DFT (PBEsol) predicts that alpha-Ti (space group P63/mmc) has a mean atomic volume of 16.7 Å3/atom. Measurements on it find a volume of 17.66 Å³/atom (diffraction).
MACE-MPA-0 (machine-learned potential) gives CaFeOS (space group Cmcm) a mean atomic volume of 16.9 Å3/atom. Experiment gives CaFeOS (P63mc) a volume of 17.29 Å³/atom (293 K, diffraction).
r2SCAN meta-GGA predicts that hexagonal lanthanum trichloride has a mean atomic volume of 26.9 Å3/atom.
DFT (PBEsol) gives copper monoxide (CuO) (space group Fm-3m) (pressurized to 8 GPa) a mean atomic volume of 8.8 Å3/atom. When CuO (C2/c) at ambient pressure is measured, the volume is 10.13 Å³/atom (diffraction).